Calculations on intermetallic NiMn (R$\bar{3}$m, No. 166) with r²SCAN yield a magnetic moment of 2.07 μ_B/atom.

Calculations on intermetallic Fe$_2$CoPtNi$_2$ (P4mm, No. 99) (under biaxial strain of -1.6% in the (110) plane) with HSE (remark: doubtful: it relaxed to a cell whose proportions differ from the given one's by over 8%) yield a magnetic moment of 1.76 μ_B/atom.

Calculations on RhNi3 (I4/mmm) (on the lattice of CoNi3) with GGA-PBEsol yield a magnetic moment of 0.55 μ_B/atom.

With GGA-PBEsol, we obtain for CrSbF$_6$ (R$\bar{3}$, No. 148) a magnetic moment of 0.38 μ_B/atom.

With GGA-PBEsol, we obtain for rubidium vanadium fluoride (Rb$_2$VF$_4$) (I4/mmm, No. 139) (under biaxial strain of -1% in the (001) plane) a magnetic moment of 0.00 μ_B/atom.

Calculations on Re3Se4Te2 (P-3m1) with GGA-PBEsol yield a magnetic moment of 0.32 μ_B/atom.

Calculations on vanadium nickel carbide (VNiC) (P$\bar{6}$2m, No. 189) (in the unit cell of TiNiC) with DFT-LDA yield a magnetic moment of 0.00 μ_B/atom.

Calculations on rhombohedral double perovskite La$_2$MnNiO$_6$ with mBEEF yield a magnetic moment of 0.50 μ_B/atom. Measurements on La2MnNiO6 (P21/c) find a saturation moment per atom of 0.42 μB (polycrystal, magnetization at 5 K).

Calculations on iron osmium rhodium germanide (FeOsRhGe) (F$\bar{4}$3m, No. 216) with DFT-LDA yield a magnetic moment of 0.95 μ_B/atom.

With HISS, we obtain for Gd2CoIr5Pt4 (Immm) (remark: doubtful: the cell isn't fully relaxed) a magnetic moment of 1.34 μ_B/atom.

Calculations on NbW3TiC5 (P3m1) with r²SCAN yield a magnetic moment of 0.04 μ_B/atom.

With DFT-LDA, we obtain for Zn3CoN (P4/mmm) a magnetic moment of 0.08 μ_B/atom.

Calculations on L12 Fe3Ga (Pm-3m) (+1% biaxial strain in the (001) plane) with vdW-DF2 yield a magnetic moment of 1.74 μ_B/atom.

Calculations on NbCoNiAl (F-43m) (+1% uniaxial strain along [111]) with r²SCAN yield a magnetic moment of 0.41 μ_B/atom.

With DFT-LDA, we obtain for Sc4HfTiIn6 (I4/mmm) a magnetic moment of 0.01 μ_B/atom.

With r²SCAN-L, we obtain for niobium tungsten titanium oxide (NbWTiO$_9$) (P3m1, No. 156) (in the unit cell of NbWIrO$_9$) a magnetic moment of 0.08 μ_B/atom.

With DFT-LDA, we obtain for ordered CaMnSn$_{0.75}$Ge$_{0.25}$ (I4mm, No. 107) (remark: not the ground state) a magnetic moment of 1.00 μ_B/atom.

With DFT-LDA, we obtain for cobalt aluminum silicide (Co$_2$AlSi) (P4/mmm, No. 123) a magnetic moment of 0.23 μ_B/atom.

Calculations on MnSbO$_2$I (P2$_1$/m, No. 11) with r²SCAN0 (remark: not the ground state) yield a magnetic moment of 1.00 μ_B/atom.

Calculations on intermetallic FeTl$_3$ (P4$_2$/mnm, No. 136) with GGA-PBEsol yield a magnetic moment of 0.51 μ_B/atom.

Calculations on ScCo4Zn (F-43m) (+4.5% uniaxial strain along [111]) with HSE yield a magnetic moment of 1.16 μ_B/atom.

Calculations on manganese germanide (Mn$_2$Ge) (P6$_3$/mmc, No. 194) (under biaxial strain of +0.5% in the (0001) plane) with r²SCAN+rVV10 yield a magnetic moment of 2.13 μ_B/atom.

With GGA-PBEsol, we obtain for copper tin fluoride (CuSnF$_6$) (P$\bar{1}$, No. 2) (under uniaxial strain of -1.5% in the [010] direction) a magnetic moment of 0.12 μ_B/atom.

With r²SCAN, we obtain for magnesium lutetium cobalt oxide (MgLu$_2$CoO$_6$) (R$\bar{3}$, No. 148) a magnetic moment of 0.10 μ_B/atom.